First-principles data

We ran DFT-HSE06 on Br2 Cl2 Mo1 in P2/c and found that its calculated minimum direct band gap is 1.08 eV.
We ran DFT-HSE06 on layered LiRhO₂ and found that its calculated minimum direct band gap is 3.39 eV.
When rhombohedral FeF₃ is calculated with DFT-HSE06, the calculated minimum direct band gap is 5.46 eV.
As measured, MgGeN2 (Pna21) has a band gap of 4.28 eV (film, optical transmittance). We ran DFT-HSE06 on orthorhombic MgGeN₂ in Pna2₁ and found that its calculated minimum direct band gap is 4.14 eV and its calculated energy gap including spin-orbit interaction is 4.14 eV.
We ran DFT-HSE06 on Sb3 Sc1 Te6 in P2₁/m and found that its calculated minimum direct band gap is 0.70 eV.
When MgAu2SnS4 in P-42m is calculated with DFT-HSE06, the calculated minimum direct band gap is 0.63 eV and the calculated energy gap including spin-orbit interaction is 0.51 eV.
When MnRh2O4 in Fd-3m is calculated with r2SCAN+U, the calculated minimum direct band gap is 1.31 eV.
We ran DFT-HSE06 on MgNb4O10 in P1 and found that its calculated minimum direct band gap is 1.32 eV.
We ran DFT-HSE06 on AlAsO₄·H₂O in P1̄ and found that its calculated minimum direct band gap is 5.88 eV.
When Ag3 K2 Rb1 Sb2 in R3̄m is calculated with DFT-HSE06, the calculated minimum direct band gap is 1.64 eV and the calculated energy gap including spin-orbit interaction is 1.50 eV.
When cyclodecasulfur (S) in C2/c is calculated with DFT-HSE06, the calculated minimum direct band gap is 3.16 eV.
When As2 Cd1 Sr2 in Cmc2₁ is calculated with DFT-HSE06, the calculated minimum direct band gap is 1.25 eV and the calculated energy gap including spin-orbit interaction is 1.19 eV.
We ran DFT-HSE06 on As1 I1 Se1 in P2₁/c and found that its calculated minimum direct band gap is 2.12 eV.
We ran DFT-HSE06 on Tl2ZrSe3 in P21/m and found that its calculated minimum direct band gap is 1.04 eV and its calculated energy gap including spin-orbit interaction is 0.96 eV.
We ran DFT-HSE06 on Lu2Sn2O7 in Fd-3m and found that its calculated minimum direct band gap is 4.42 eV.
We ran DFT-HSE06 on Ba3 O4 P2 Se4 in P1̄ and found that its calculated minimum direct band gap is 2.34 eV.